* Ge5Si (P-62m), (10-11) surface, film thickness: 8.8 Å, termination: H: SCAN valence band maximum below the vacuum level 4.84 eV
* AlSc2Y2N5 (C2/m), (1 0 0) surface, 14.1 Å thick film: r2SCAN specific surface energy 3.01 J m⁻²
* V3ZrN4 (Pm-3m): r2SCAN (remark: doubtful: the cell and its end members may not have kept one structure) energy of mixing ΔE_mix (reference states: ZrN and VN, both in space group Fm-3m) 126.8 meV atom⁻¹
* ZnBeTeSe (Pmc2_1): PBEsol+D3(BJ) formation energy per atom -0.45 eV atom⁻¹
* Ag2SbF8 (C2/m): PBEsol+D3(BJ) (remark: doubtful: it includes the strain energy of another functional's geometry) formation energy per atom -1.67 eV atom⁻¹
* ZnTiMg (P4/nmm): r²SCAN+D3(BJ) theoretical band gap 0.00 eV
* Se2S (P21), Sb substituting for Se (site 2 of 2), 1 in 24: r²SCAN+rVV10 (remark: doubtful: it includes the strain energy of another functional's geometry) substitutional energy 0.36 eV
* AlCuPdY3Mg3 (P3), neutral Y vacancy (V_Y), 27-atom simulation cell, with respect to the elemental phases: HSE06 (remark: doubtful: it includes the strain energy of another functional's geometry) E_form 2.76 eV
* CuRuCaSi2, (100) slab, about 8 Å thick, with magnesium in place of the outermost calcium: MGGAC E_vac − E_F 4.56 eV
* TiPtCuAl (F-43m): r2SCAN electronic DOS in a window of about ±0.2 eV centered on the Fermi energy 0.362 states/eV per atom, average electron speed at the Fermi level 2.760 10⁵ m/s
* Cu3Ni (P-6m2), (11-20) surface, 3.7 Å thick film: LDA (remark: doubtful: it includes the strain energy of another functional's geometry) specific surface energy 2.78 J m⁻²
* LiAgGa2S4 (I-4), Pb substituting for Ag, 1 in 4: HSE06 theoretical widest DOS gap near the Fermi level E_F 2.172 eV, theoretical occupied-unoccupied gap 0.000 eV
* modified spinel zinc orthosilicate, Ge substitutional on Si (Ge_Si), 1 in every 4 substituted: BLYP (remark: doubtful: it includes the strain energy of another functional's geometry) substitutional energy 3.37 eV
* Al3IrHf3Si2 (P-62m): r²SCAN+D3(BJ) formation energy per atom -0.78 eV atom⁻¹
* Sn3SrCs4Se9 (R3), neutral Cs vacancy (V_Cs) (8-fold site), 34-atom host supercell: r2SCAN average outward relaxation of the first-neighbor shell around the defect 0.076 Å, maximum host-atom displacement Δr_max 0.538 Å
* CoRhRu (P3m1), neutral Ru on the Co site (Ru_Co), 27-atom host supercell: r2SCAN electronic DOS in a window of about ±0.4 eV centered on the Fermi energy 1.128 states/eV per atom, spin polarization around the Fermi energy -11.76 %, max. atomic spin moment m_s 1.995 μ_B
* VKS2O8 (C2/m), neutral O vacancy (Vac_O) (site 3 of 3), 36-atom host supercell: HSE03 theoretical occupied-unoccupied gap 2.626 eV, total spin magnetic moment of the cell 6 μ_B, max. atomic spin moment m_s 1.654 μ_B
* BiCo2O6 (P-31m): HISS magnetic moment per atom 0.11 μB/atom
* ordered ScSe0.8S0.2 (I4/m), (1 0 0) surface, 8.5 Å thick film: WC E_vac − E_F 2.83 eV
* Cd3HgS3Se (Amm2), P substituting for Se, 1 in 4: HSE06 (remark: doubtful: a missing or small moment may come from starting with too little spin, or none) theoretical occupied-unoccupied gap 0.000 eV
* Au3Ag3La2Ca (P-62m): PBEsol atomic volume 23.1 Å³ per atom
* Ge2SbTe2Se (Pm): r²SCAN+rVV10 atomic volume 28.7 Å³ per atom
* Cu2CdGeS2Te2 (Fmm2): r2SCAN theoretical widest DOS gap near the Fermi level E_F 0.234 eV, theoretical occupied-unoccupied gap 0.234 eV
* X1-gadolinium orthosilicate, N substitutional on O (N_O) (site 2 of 5), 1 in every 20 substituted: HSE06 theoretical widest DOS gap near the Fermi level E_F 3.235 eV, theoretical occupied-unoccupied gap 2.475 eV, total spin magnetic moment of the cell 57 μ_B, max. atomic spin moment m_s 6.959 μ_B; vs lab value: undoped Gd2SiO5 (P21/c): band gap = 5.95 eV
* AuInTe2 (P21): PBEsol formation energy per atom -0.13 eV atom⁻¹
* Al6PdLa2, (10-10) slab, film thickness ~10 Å, plane indexed on the ordered lattice, In replacing the outermost Al atoms: r2SCAN E_vac − E_F 3.34 eV
* Ti4CP2N (P-3m1), (11-20) surface, 4.7 Å thick film: HSEsol E_vac − E_F 4.11 eV
* Bi4Sc5Te (I4/m), neutral O at an interstitial site (O_i), 30-atom host supercell: PBEsol electronic DOS in a window of about ±0.4 eV centered on the Fermi energy 0.275 states/eV per atom
* ordered Mg1.5Cd0.5SnO3 (Pm): r2SCAN cell parameter a 6.567 Å, lattice parameter b 4.164 Å, lattice parameter c 6.766 Å
* ordered Cd0.6Hg0.4S0.6Se0.4 (C2), In substitutional on Hg (In_Hg), 1 in every 6 substituted: LDA (remark: doubtful: it includes the strain energy of another functional's geometry) substitutional energy -0.32 eV
* Ir7Ga (Fm-3m): HSE06 electronic DOS in a window of about ±0.4 eV centered on the Fermi energy 0.545 states/eV per atom
* Pd2Ge (P31m), Bi substituting for Pd (11-fold site), 1 in 18: optB88-vdW (remark: doubtful: it includes the strain energy of another functional's geometry) substitutional energy 2.01 eV